| Compound | Space group | Case | Functional | Formation energy per atom [eV per atom] | lab value |
|---|---|---|---|---|---|
| KNa2CuO2 | I4/mmm | - | r2SCAN+rVV10 | -1.25 | - |
| YCu₂PbP₂ | P3̄m1, no. 164 | - | r2SCAN | -0.66 | - |
| GaOCl | P4/nmm, no. 129 | - | r2SCAN+rVV10 | -1.75 | - |
| Sr5Ni3Ga2O14 | C2 | - | r2SCAN | -2.15 | - |
| Os | P6₃/mmc, no. 194 | - | PBE | 0.00 | - |
| TlLaF₄ | P4/mmm, no. 123 | - | r2SCAN | -3.59 | - |
| Zr3ICl2 | C2/m | - | optB86b-vdW | -1.20 | - |
| W₂MoSe₆ | Cmcm, no. 63 | - | r2SCAN+rVV10 | -0.66 | - |
| Li₂SrO₂ | P3̄m1, no. 164 | - | r2SCAN | -2.33 | - |
| PbCdF₄ | I4₁/amd, no. 141 | - | r2SCAN | -2.51 | - |
| OsAl | Pm-3m | - | PBE | -0.37 | formation enthalpy = -77 kJ/mol (powder, direct synthesis calorimetry) |
| B2 YIr | - | - | PBE | -0.79 | formation enthalpy = -132 kJ/mol (powder, direct synthesis calorimetry at 1473 K) |
| Ac₂Ni₈In₂H | C2, no. 5 | without spin polarization | r2SCAN | -0.23 | - |
| ZnAlF₅ | Immm, no. 71 | - | r2SCAN | -3.28 | - |
| SnCl₂ | P4/nmm, no. 129 | - | HSE06+D3 | -1.05 | SnCl2 (phase not stated): formation enthalpy = -325.1 kJ/mol (298 K, marked uncertain) |
| BiCuTe₂ | P6₃mc, no. 186 | - | r2SCAN+rVV10 | -0.15 | BiCuTe2 (phase not stated): formation enthalpy = -61.3 kJ/mol (298 K, EMF) |